Simulation summary

compound; symmetry; method; remark; result; lab value
delta-NTa; -; AM05; -; lattice constant a 4.369 Å; a = 4.323 Å (cubic, powder)
LiNO3; R-3c; vdW-DF3-opt2; -; mean atomic volume 9.4 A^3/atom; -
monoclinic AsSe2Tl; P21/c; HSEsol; -; theoretical minimum vertical gap between the valence and conduction bands 1.41 eV; -
rutile O2Ru; -; PET-OMat (a learned potential that was trained on PBE), at its own relaxed structure and not DFT's; -; mean atomic volume 10.6 A^3/atom; volume 10.46 Å³/atom (diffraction)
cubic GaSb; -; revPBE+D3; -; "rigidity modulus μ of the isotropic aggregate 31.3 GPa; polycrystalline Young's modulus E 78.4 GPa; orientation-averaged Poisson's ratio 0.252; C11 81.0 GPa; C12 38.5 GPa; C13 38.5 GPa"; shear modulus 34.2 GPa (isotropic average of measured elastic constants), Young's modulus 76 GPa (sphalerite), Poisson's ratio 0.3 (sphalerite), C11 88.4 GPa (at 298 K, from ultrasonic wave velocities), C12 40.33 GPa (298 K, ultrasonic wave velocities)
trigonal Ca3Ga3O14Si2Ta; P321; DFT (r2SCAN); of the electrons alone, at long wavelengths; birefringence 0.0672; -
Ru2VGe; Fm-3m; vdW-DF2; -; theoretical energy band gap 0.00 eV; -
tetragonal Mg3N4SiSr; I41/a; B3LYP; -; theoretical energy band gap 4.24 eV; band gap 3.9 eV